Benchmark for ZnC4N4H2S6 (Pbcn)

Volume. Calculations give 16.19 Å³/atom with r2SCAN+rVV10. Experiment gives 16.62 Å³/atom (293 K, diffraction).